Simulation summary

When AlB4N3P2 (space group Fmm2) is calculated with rev-vdW-DF2, the mean electron effective mass is 0.45 electron masses.

When tetragonal SrNbPO2 (space group P4/mmm, #123) is calculated with r²SCAN, the formation energy is -2.2 eV per atom.

When tetragonal In3P2As (space group I-4m2, #119) is calculated with r²SCAN, the hole mass (harmonic mean over directions) is 0.120 m_e.

When monoclinic Ba4PtAg (space group C2/m, #12) is calculated with r²SCAN, the density of states within about 0.2 eV of the Fermi level is 0.748 states/eV per atom.

We ran HSE on cubic Cu3IrGa8 (space group Pm-3m, #221) and found that its formation energy is -0.2 eV per atom.

We ran HSE on V2W3O12 (space group Pbcn) and found that its largest spin moment on one atom is 1.611 μB.

When CuLi2IrH6 (space group P-3m1) is calculated with GGA-PBEsol, the calculated smallest direct gap is 1.324 eV.

We ran optPBE-vdW on trigonal Ca3Al3Sn2VO14 (space group P321, #150) and found that its median energy of the optical transitions is 6.295 eV.

We ran GGA-PBEsol on tetragonal TiVNi2Si4 (space group P4/mmm, #123) (ordered, space group P4/mmm, 67% unlike pairs) and found that its volume is 12 Å³ per atom.

We ran r²SCAN on triclinic CuFeBr2I2 (space group P1, #1) and found that its largest spin moment on one atom is 3.727 μB.

When tetragonal Mn2CoGe (space group P4/mmm, #123) is calculated with MACE-MPA-0 (machine-learned potential), the bulk modulus is 129 GPa.

We ran BLYP on Mg2Zn3O5 (space group Imm2) (-1.5% biaxial strain in the (001) plane) (remark: doubtful) and found that its hole mass (harmonic mean over directions) is 0.875 m_e.

We ran PET-MAD-S 1.6 (machine-learned potential) on tetragonal CaZnGa3 (space group I-4m2, #119) and found that its elastic constant C44 is 24.32 GPa, its Poisson's ratio (Hill average) is 0.278, its longitudinal speed of sound in a polycrystal is 4.286 km/s, its transverse speed of sound in a polycrystal is 2.378 km/s and its elastic Debye temperature is 294.8 K.

We ran r²SCAN on monoclinic CsAl5S8 (space group C2/m, #12) and found that its mean distance from the Al site to its first shell of neighbours is 2.416 Å.

When tetragonal TiMoCo3Al3 (space group P-4m2, #115) is calculated with r²SCAN, the formation energy is -0.2 eV per atom.

We ran SevenNet-l3i5 (machine-learned potential) on V2Fe (space group P-3m1) (remark: without LO-TO splitting) and found that its highest zone-center phonon frequency is 288 cm⁻¹.

When tetragonal ordered AgAl0.5Ga0.5Se2 (space group I-4, #82) is calculated with GGA-PBEsol (remark: without LO-TO splitting), the highest zone-center phonon frequency is 342 cm⁻¹.

When cubic Sr2MgSO6 (space group Fm-3m, #225) is calculated with GGA-PBEsol (remark: without LO-TO splitting), the highest zone-center phonon frequency is 770 cm⁻¹.

When tetragonal LaNi2GeSb (space group P4/nmm, #129) is calculated with PET-OMat-S (machine-learned potential), the shear modulus (Hill average) is 33.24 GPa, the Young's modulus (Hill average) is 90.03 GPa, the elastic constant C11 is 172.4 GPa, the elastic constant C12 is 60.19 GPa, the elastic constant C13 is 75.62 GPa and the elastic constant C33 is 157.7 GPa.

We ran r²SCAN on cubic Pt6GaSn (space group Fm-3m, #225) (at p = 12 GPa) and found that its volume is 15 Å³ per atom.

When hexagonal Ta6FeBi2 (space group P-62m, #189) is calculated with MACE-MPA-0 (machine-learned potential), the volume is 19 Å³ per atom.

We ran r²SCAN on InSc2Al4N7 (space group R3m) (+1% biaxial strain in the (0001) plane) and found that its mean electron effective mass is 0.40 electron masses.

When hexagonal Co5Al (space group P-62m, #189) (biaxial ε_∥ = -1%, (0001) plane) is calculated with GGA-PBEsol, the calculated band gap is 0.0 eV.

When La2NiAuGe4 (space group Amm2) is calculated with SevenNet-0 (machine-learned potential), the shear modulus (Hill average) is 20.52 GPa, the Young's modulus (Hill average) is 57.13 GPa, the Poisson's ratio (Hill average) is 0.392, the longitudinal speed of sound in a polycrystal is 3.772 km/s, the transverse speed of sound in a polycrystal is 1.589 km/s and the elastic Debye temperature is 193.8 K.

When orthorhombic TiPdGe (space group Pnma, #62) (biaxial ε_∥ = -0.5%, (100) plane) is calculated with LDA, the volume is 15 Å³ per atom. In the lab, unstrained TiPdGe (P-62m) shows a volume of 15.52 Å³/atom (293 K, diffraction).

We ran LAK on tetragonal AlB4N5 (space group I-4m2, #119) and found that its hole mass (harmonic mean over directions) is 0.925 m_e.

We ran GGA-PBEsol on a nanosheet of ordered Sb2S1.5Se1.5 (biaxial in-plane strain ε = +2%) and found that its hole mass (harmonic mean over directions) is 0.393 m_e, its energy relative to the unstrained cell is 3.230 meV/atom and its mean in-plane stress, positive in tension is 0.710 N/m.

When cubic Au2Ge (space group Fm-3m, #225) (at the lattice parameters of Au2Si) is calculated with PET-OMat-S (machine-learned potential), the bulk modulus is 148 GPa.

We ran GGA-PBEsol on tetragonal Mg3WN4 (space group I-42m, #121) and found that its elastic constant C13 is 106.7 GPa, its elastic constant C33 is 177.8 GPa, its elastic constant C44 is 82.53 GPa, its Poisson's ratio (Hill average) is 0.297, its longitudinal speed of sound in a polycrystal is 6.492 km/s and its transverse speed of sound in a polycrystal is 3.485 km/s.

We ran GGA-PBEsol on orthorhombic ZrVPd2Si4 (space group Pmmm, #47) and found that its density of states within about 0.2 eV of the Fermi level is 0.521 states/eV per atom.

When cubic ordered Ta0.5Nb0.5W0.5Mo0.5 (space group F-43m, #216) (uniaxially strained by +2.25% along [001]) is calculated with SevenNet-l3i5 (machine-learned potential), the energy relative to the unstrained cell is 3.606 meV/atom and the uniaxial stress, positive in tension is 2.966 GPa.

We ran PBEsol+SOC on hexagonal ordered TiSe1.5Te0.5 (space group P-6m2, #187) and found that its density of states within about 0.4 eV of the Fermi level is 0.684 states/eV per atom.